DFT-PBEsol run on BiSbTe3, nanosheet finished: IP = 5.14 eV
DFT-PBE run on Co2Fe4NiPt in C2/m, #12, (001) biaxial strain, ε = -1% finished: lattice parameter a = 8.835 Å, b = 5.083 Å, c-axis lattice parameter = 4.473 Å, theoretical density = 10.38 g/cm³, average nearest-neighbour interatomic distance = 2.519 Å, minimum first-shell coordination distance d_min of Co = 2.519 Å
revTPSS run on GeNi3Pd3Si2 in P-6, #174, (0001) biaxial strain, ε = -3% finished: volume per atom = 12.4 Å³/atom
optB86b-vdW run on ZrMoN2 in P-3m1, +3% biaxial strain in the (11-20) plane (remark: doubtful) finished: Fermi velocity averaged over the Fermi surface = 3.063 10⁵ m/s
DFT-PBEsol run on MnO2 (manganese(IV) oxide) in Pa-3, #205 finished: volume per atom = 8.5 Å³/atom; vs experimental value: MnO2 (P42/mnm): volume 9.26 Å³/atom (diffraction)
DFT-PBEsol run on C6HfNbTa4 in P3m1, #156, uniaxially strained by +2.4% along [11-20], zero transverse strain finished: density of states within about 0.4 eV of the Fermi energy = 0.309 states/eV per atom, total energy per atom referenced to zero strain = 11.36 meV/atom, uniaxial stress (+ tensile, − compressive) = 13.38 GPa
DFT-PBE run on HfO8Sn3 in C2/m, #12, (001) biaxial strain, ε = +0.8% finished: conduction-band effective mass = 0.27 m0
DFT-PBE run on Ag2PbO2 in C2/c, +1.5% biaxial strain in the (001) plane (remark: doubtful) finished: harmonic mean of the directional hole effective masses = 1.062 m0
rigid-ion Morse (force field) run on bronze-phase titanium(IV) oxide, (001) biaxial strain, ε = +3% (remark: doubtful: it relaxed to a cell whose proportions differ from the given one's by over 8%) finished: total energy per atom referenced to zero strain = 18.99 meV/atom, average in-plane stress (tensile positive) = 7.687 GPa
PET-OMat-S (machine-learned potential) run on PdTe2 (palladium ditelluride) in Pa-3, #205 finished: K_0 = 65 GPa; vs experimental value: PdTe2 (trigonal layered CdI2-type, P-3m1): bulk modulus 62.9 GPa (powder, 300 K, high-pressure XRD)
PET-MAD-S 1.6 (machine-learned potential) run on Al6TiW in C2/m, #12, -1.5% axial strain in the [010] direction finished: volume per atom = 15.1 Å³/atom
DFT-r2SCAN run on MgO4Pb3 in P4/mmm, #123 (remark: without LO-TO splitting) finished: highest optical phonon frequency at Γ = 642 cm⁻¹
EAM (force field) run on Al8MoTi3 in Amm2, #38, +1.5% axial strain in the [100] direction finished: total energy per atom referenced to zero strain = 0.343 meV/atom, uniaxial stress (+ tensile, − compressive) = 0.377 GPa
EAM (force field) run on MgPb in Pmma, #51, under biaxial strain of +3% in the (001) plane, other dimensions fixed (remark: doubtful: it relaxed to a cell whose proportions differ from the given one's by over 8%) finished: lowest Γ-point phonon frequency excluding acoustic modes (imaginary reported as negative) = 36.43 cm⁻¹
DFT (LDA) run on K3P in P63/mmc (remark: doubtful: it includes the strain energy of another functional's geometry) finished: formation energy per atom = -0.29 eV per atom
DFT-PBEsol run on CoRu in R-3m, #166 (remark: not the ground state) finished: formation energy per atom = 0.20 eV per atom
PET-OMat-S (machine-learned potential) run on ordered Cs0.75Rb0.25Cl in I4/mmm, #139 finished: E − E(Cmmm order, 33% unlike pairs) = 1.422 meV/atom
DFT-PBE run on Ir2NiSi6 in P-3m1, #164 finished: formation energy per atom = -0.44 eV per atom
MEAM (force field) run on Fe3Ni2 in C2/m, #12 finished: volume per atom = 11.6 Å³/atom
DFT-PBEsol run on PtSSe, nanosheet, ε_biax = +1.6% in plane finished: lowest Γ-point phonon frequency excluding acoustic modes (imaginary reported as negative) = 205.6 cm⁻¹
DFT-PBE run on AlNbO6Pb2 in Pmm2, #25, keeping the Pb2ScNbO6 lattice finished: theoretical lowest direct band-gap energy E_dir = 2.189 eV
DFT-r2SCAN run on wurtzite aluminium antimonide, (0001) biaxial strain, ε = +2.4% finished: total energy per atom referenced to zero strain = 13.04 meV/atom, average in-plane stress (tensile positive) = 2.841 GPa
DFT-PBE run on NiPPd2 in I-4, #82 finished: maximum site-projected spin moment = 0.000 Bohr magnetons
DFT-r2SCAN run on ordered PtSn0.5Si0.5 in Pmn21, #31 finished: longest center-to-vertex distance in the Pt coordination polyhedron = 2.987 Å